Mg3GeSi4N8 (space group C2), neutral Si vacancy (site 1 of 3), 32-atom cell
functional: DFT-LDA
remark: doubtful
calculated widest band gap in the vicinity of the Fermi level: 0.506 eV

Cr (space group Pm-3n), Co substituting for Cr (12-fold site), 1 in 32
functional: r2SCAN+rVV10
ΔE_sub: 0.15 eV

Cd2HgTe3, (100)-oriented slab, t_film ≈ 14 Å, surface ∥ parent {11-20}_hex, Se replacing the outermost Te
functional: PBEsol+D3(BJ)-ATM
calculated VBM–CBM gap: 0.90 eV

hexagonal titanium monosulfide (space group #194), S-site O (O(S)), sublattice concentration 1/18
functional: r2SCAN+D3(BJ)
DOS near E_F (about ±0.4 eV): 0.585 states/eV per atom

CuRh2O4 (space group Fd-3m)
functional: r²SCAN
DOS near E_F (about ±0.4 eV): 0.685 states/eV per atom
spin polarisation in the vicinity of the Fermi level: -45.90 %
largest on-site spin moment: 0.370 μB
observed: CuRh2O4 (I41/amd): ordered moment = 0.56 μB (for Cu, reduced by quantum fluctuations, at 4 K, by neutron diffraction, on a powder)

SrRh4P3 (space group P4/mmm), neutral Sr vacancy, 32-atom cell, from the pure elements
functional: HSE
remark: doubtful: it includes the strain energy of another functional's geometry
E_form: 3.30 eV

cubic WPd12 (space group #204), Pd-site Au (Au(Pd)), sublattice concentration 1/24
functional: HSE
ΔE_sub: -0.04 eV

Mg14InBi (space group P-6m2), Li substituting for Mg (next to 1 Bi, 1 In and 10 Mg), 1 in 42
functional: GAM
remark: doubtful
DOS near E_F (about ±0.4 eV): 0.440 states/eV per atom

cubic sodium (space group #229), neutral vacancy (V(Na)), pure-element reservoirs, 32-atom supercell
functional: r²SCAN
E_form: 0.40 eV
observed: Na (bcc, Im-3m): vacancy formation energy = 0.39 eV (one of two values listed)

orthorhombic Mg2YNi (space group #63)
functional: SevenNet-l3i5 (machine-learned potential)
V/N: 20.6 Å³ per atom

orthorhombic LaTe2S (space group #63)
functional: MS0
calculated VBM–CBM gap: 0.00 eV

rhombohedral MnC2O6 (space group #148), 2D sheet, 4L
functional: DFT-LDA
CBM depth below vacuum: 6.57 eV

orthorhombic Mn3Pt2Ni5 (space group #47), (110) facet, 6.3 Å thin film
functional: HSE
remark: doubtful: it includes the strain energy of another functional's geometry
surface energy: 1.57 J/m2

orthorhombic TiCoAl (space group #63), neutral Ti vacancy (V(Ti)), 36-atom supercell
functional: r²SCAN
average outward movement of the atoms coordinating the defect site: -0.013 angstrom
maximum host-atom displacement: 0.071 angstrom

Pd3Al (space group I4/mcm), (101) surface, 4.4 Å film
functional: GGA-PBEsol
WF: 5.08 eV

Mg6Bi2N (space group Fm-3m)
functional: MACE-MPA-0 (machine-learned potential)
longitudinal sound velocity v_l (polycrystalline): 3.545 km/s
transverse acoustic velocity v_T in polycrystalline form: 1.684 km/s
Debye temperature from elastic wave velocities: 204.9 K

tetragonal Mg2Pt9Sn (space group #123), neutral Pt vacancy (V(Pt)) (site 3 of 4), 24-atom supercell
functional: GGA-PBEsol
DOS near E_F (about ±0.4 eV): 0.706 states/eV per atom

cubic Fr2NiCl6 (space group #225), (110) facet, 10.9 Å thin film
functional: HSE
ionisation energy: 7.49 eV

β-magnesium molybdate (space group #12), Mg-site Ag (Ag(Mg)) (site 1 of 2), sublattice concentration 1/4
functional: r²SCAN
calculated widest band gap in the vicinity of the Fermi level: 2.525 eV
calculated HOMO-LUMO energy gap ΔE_HL: 0.467 eV
observed: undoped MgMoO4 (C2/m): band gap = 4.97 eV (single crystal, optical absorption edge)

tetragonal BaAu2GeSn (space group #129), neutral Ba vacancy (V(Ba)), pure-element reservoirs, 30-atom supercell
functional: GGA-PBEsol
E_form: 3.81 eV

orthorhombic Pd3Cu5 (space group #65), neutral Cu vacancy (V(Cu)) (site 2 of 3), supercell size: 32 atoms, chemical potential limit: Cu-rich
functional: r2SCAN+D3(BJ)
remark: doubtful: it includes the strain energy of another functional's geometry
E_form: 1.48 eV

rhombohedral In4Al4PAs7 (space group #160)
functional: r²SCAN
calculated widest band gap in the vicinity of the Fermi level: 1.021 eV
calculated HOMO-LUMO energy gap ΔE_HL: 1.021 eV

tetragonal SrY3In4 (space group #123), neutral antisite Y on the Sr sublattice (Y(Sr)), 32-atom supercell
functional: HISS
DOS near E_F (about ±0.4 eV): 0.462 states/eV per atom

cubic TaRuFeAl (space group #216)
functional: PBEsol+DMFT
highest long-lived on-site d-electron moment in the paramagnetic (PM) phase: 0.033 μB
maximum equal-time d-shell moment: 1.642 μB

monoclinic Si5C (space group #10), Si-site Sb (Sb(Si)) (site 3 of 5), sublattice concentration 1/20
functional: r²SCAN
DOS near E_F (about ±0.4 eV): 0.102 states/eV per atom

CuGeP2 (space group I-42d), (110) surface, 5.6 Å film
functional: optB88-vdW
remark: doubtful: it includes the strain energy of another functional's geometry
surface energy: 1.09 J/m2

orthorhombic BaPd2Zn2 (space group #69)
functional: HISS
DOS near E_F (about ±0.4 eV): 0.288 states/eV per atom

Ta2Nb2TiC5 (space group R3m)
functional: r²SCAN
DOS near E_F (about ±0.4 eV): 0.316 states/eV per atom

Sr2IrCdIn (space group Cm)
functional: r²SCAN
DOS near E_F (about ±0.4 eV): 0.594 states/eV per atom
Sr2IrCd2–Sr2IrIn2 mixing energy (C2/m endmembers as reference): 6.387 meV/atom

trigonal Sc2Pt3Sn (space group #164), (10-10) facet, 8.0 Å thin film
functional: r²SCAN
surface energy: 1.22 J/m2

tetragonal FrTl2Cl3 (space group #139), (100) facet, 9.4 Å thin film
functional: HSE
calculated smallest valence-to-conduction band gap at the same k-point: 4.403 eV

tetragonal Ti5In4 (space group #139), (110) facet, 21.4 Å thin film
functional: r²SCAN
surface energy: 1.66 J/m2